According to r2SCAN, Mo$_2$GeB$_2$ [Pmmn] has a V/N of 12 Å³/atom.

According to r2SCAN, LiSc$_8$(NH)(NH$_2$)$_3$F$_{20}$ [P1] has a self-trapped hole level depth of 3.13 eV and a self-trapped hole (STH) binding energy of 1.57 eV.

According to r2SCAN, CsLi$_6$Ti$_{12}$B$_{32}$ [P6/mmm] has a formation energy of -0.8 eV atom⁻¹.

At the r2SCAN level, Heusler YPd$_2$Sb shows a magnetic moment of 0.0 μB per atom.

At the PBEsol level, LaScGe3 [P63/mmc] shows a formation energy of -0.8 eV atom⁻¹.

According to HSE06, Ge$_{11}$Si$_5$O$_{32}$ [Cmmm] has a calculated band-gap energy of 3.8 eV.

According to r2SCAN+U, V2SiO4 [Pnma] has a shear modulus G of 69 GPa and an E of 178 GPa.

At the r2SCAN, from the Fermi surface level, Ta$_5$Nb$_3$C$_4$ [P3m1] shows a mean plasma frequency of 3.40 eV.

At the HSE06 level, divanadium pentoxide [P4$_2$/mbc] shows a V/N of 17 Å³/atom. When V2O5 (Pmmn) is measured, the volume is 12.91 Å³/atom (diffraction).

According to r2SCAN+U, Mg24CrV5O30 [P1] has a V/N of 9 Å³/atom.

According to r2SCAN+rVV10, Y$_4$C$_5$ [Pbam] has a formation energy of -0.5 eV atom⁻¹.

At the r2SCAN+rVV10 level, CdTeI6 [R-3] shows a ρ of 5.41 g cm⁻³, an energy above the convex hull of competing phases of 71 meV per atom and a cohesive energy of 1.85 eV atom⁻¹.

According to r2SCAN0, polonium(IV) oxide [Fm$\bar{3}$m] has a calculated band-gap energy of 3.5 eV.

At the r2SCAN level, LuScO2 [R-3m] shows a formation energy of -3.1 eV atom⁻¹.

At the r2SCAN level, SrLa$_2$SnF$_4$ [R$\bar{3}$m] shows a formation energy of -3.2 eV atom⁻¹.

At the r2SCAN+rVV10 level, Gd$_3$RuO$_7$ [Cmcm] shows a formation energy of -3.0 eV atom⁻¹.